Q: What does DFT-r2SCAN give for L12 Mn3Ge (space group #221)?
A: The density ρ is 7.282 g/cm³, the mean nearest-neighbor separation is 2.675 Å, the lattice parameter a is 3.783 Å and the Mn-site bond length averaged over the 12 nearest neighbours is 2.675 Å.
When it is measured, a = 3.802 Å (powder, X-ray Rietveld refinement).

Task: estimate the BLYP result for ScTiAu4Al2 (space group #123).
Answer: volume per atom 18 A^3/atom

Q: What does DFT-PBEsol give for Ti2Pt2GaSb (space group #122) (remark: doubtful)?
A: The ε(0) is 25.

Task: estimate the LC-ωPBE result for AlB2P2As (space group #44) (biaxially strained by -0.5% in the (100) plane).
Answer: calculated VBM–CBM gap 5.7 eV

Task: estimate the DFT-r2SCAN result for Mg2SeTe (space group #122) (biaxially strained by +1.5% in the (100) plane) (remark: without LO-TO splitting).
Answer: highest-frequency Γ mode without LO–TO splitting 305 cm⁻¹

Task: estimate the DFT-HSE06 result for MoTaAlC (space group #187).
Answer: electronic density of states near the Fermi level (within about 0.2 eV) 0.311 states/eV per atom

Q: What does r2SCANh give for CsLiSO4 (space group F-43m)?
A: The calculated lowest direct band-gap energy E_dir is 6.867 eV.

Q: What does DFT-r2SCAN give for AgBiF4 (space group P4/mmm)?
A: The volume per atom is 15 A^3/atom.

Q: What does DFT-HSE06 give for RbCs3KF5 (space group Cm)?
A: The volume per atom is 25 A^3/atom.

Q: What does mTASK give for NaMgBO3 (space group #2)?
A: The effective mass of electrons is 0.50 m0.

Q: What does r2SCAN+rVV10 give for CdAl4Sb4S (space group #160)?
A: The formation energy from the elements is -0.4 eV atom⁻¹.

Q: What does DFT (LDA) give for Cs2AgCl (space group P4/mmm)?
A: The hole eff. mass (directional harmonic avg.) is 0.383 m0.

Task: estimate the HSE03+SOC result for V2Se (space group #129).
Answer: electronic density of states near the Fermi level (within about 0.2 eV) 0.634 states/eV per atom

Q: What does DFT-HSE06 give for Ag2HgSnS2Te2 (space group #42)?
A: The volume per atom is 29 A^3/atom.

Task: estimate the DFT-r2SCAN result for YAlSi2 (space group #164).
Answer: ρ(300 K) 26 micro-ohm cm

Q: What does TPSS give for W5Ru3 (space group Pm) (on the lattice of W5Mo3)?
A: The electronic density of states near the Fermi level (within about 0.2 eV) is 0.903 states/eV per atom.

Task: estimate the DFT-HSE06 result for Pt2AuZn (space group #25) (at the lattice parameters of Pt2CuZn).
Answer: calculated VBM–CBM gap 0.0 eV

Q: What does HSE06+BSE give for SnPbHf2O6 (space group #160)?
A: The refractive index n at 589 nm with electron-hole interaction is 2.548.

Task: estimate the DFT-HSE06 result for Ga3Al3P2Sb4 (space group P3m1) (+1.5% uniaxial strain along [11-20]) (remark: doubtful: the k-mesh, or the interpolation on it, may be too coarse).
Answer: elastic strain energy 2.144 meV per atom and σ_uniaxial (tensile > 0) 1.657 GPa

Task: estimate the mBJ result for LuScAs2O8 (space group #119).
Answer: effective mass of electrons 0.89 m0

Task: estimate the r2SCAN+D3(BJ) result for Ba2TiOS3 (space group Immm) (on the lattice of Ba2HfOS3) (remark: doubtful).
Answer: ⟨ε∞⟩ 7.000 and mean long-wavelength refractive index 2.646

Task: estimate the DFT-PBEsol result for MgSc2HfN4 (space group P2/m) (+3% uniaxial strain along [100], other dimensions held) (remark: without LO-TO splitting).
Answer: highest-frequency Γ mode without LO–TO splitting 647 cm⁻¹

Q: What does DFT-PBEsol give for Na2Li2BaP2 (space group R-3m) (remark: without LO-TO splitting)?
A: The highest-frequency Γ mode without LO–TO splitting is 356 cm⁻¹.

Q: What does DFT-r2SCAN give for Mg3Hf2TiIr3Al3 (space group #44) (+1.5% biaxial strain parallel to (001), zero out-of-plane strain) (remark: without LO-TO splitting)?
A: The highest-frequency Γ mode without LO–TO splitting is 375 cm⁻¹.